Compound; Space group; System; Functional; Result; experiment
Li₃Tc₂O₈; R3̄m, rhombohedral; -; GGA-PBE; "largest atomic moment 0.21 μB; magnetisation 0.07 T; size of the spin polarisation at Fermi level 98 %; lead of parallel spins over the best other order 3 meV per magnetic atom"; -
Zn₂SnSe₄; I4̄2m, tetragonal; -; HSE; formation energy -0.7 eV per atom; -
Ba2HfMoO6; P4/mmm; -; r2SCAN+U; volume 14 Å³ per atom; -
Ac₃CmSb₄; I4/mmm, tetragonal; -; r²SCAN; "largest atomic moment 6.94 μB; magnetisation 0.00 T; size of the spin polarisation at Fermi level 0.0 %; lead of parallel spins over the best other order -5 meV per magnetic atom"; -
vacancy-ordered double perovskite Rb2PdCl6; Fm-3m; -; GGA-PBE; volume 30 Å³ per atom; volume 27.69 Å³/atom (diffraction)
Cs2TlCuF6; Cmmm; -; r²SCAN; "largest atomic moment 0.73 μB; magnetisation 0.00 T; lead of parallel spins over the best other order -4 meV per magnetic atom"; -
lithium orthoplumbate; C2, monoclinic; -; r²SCAN; "density 4.99 g/cm³; energy above competing phases 57 meV/atom; cohesive energy 3.96 eV/atom"; Li4PbO4 (orthorhombic, Cmcm): density 4.98 g/cm³
NaPbBrF2; Cmcm; -; r2SCAN+rVV10; formation energy -2.3 eV per atom; -
Ba₂Mn₂O₅; I4/mmm, tetragonal; transition: Néel; r2SCAN+U fit to orders; "Curie-Weiss temperature by the fit to orders 63 K; magnon bandwidth by the fit to orders 77 meV; magnon speed by the fit to orders 17.6 km/s"; -
NaLuO2; P63/mmc; -; r²SCAN; net magnetic moment 0.0 μB per atom; -
NaNi₂AlO₆; Cmcm, orthorhombic; -; r2SCAN+rVV10; computed band gap 1.7 eV; -
BaPb₂Cl₆; P3, trigonal; -; HSE; computed band gap 4.6 eV; -